{"compound": "ZnBa2O3", "space_group": "C2/c", "measured": "volume = 17.36 Å³/atom (diffraction)", "method": "hybrid DFT (HSE06)", "average volume per atom [A^3/atom]": 17.4}
{"compound": "Ga2CuAgO4", "space_group": "P-6m2", "method": "DFT (r2SCAN)", "G [GPa]": 54, "tensile modulus [GPa]": 147}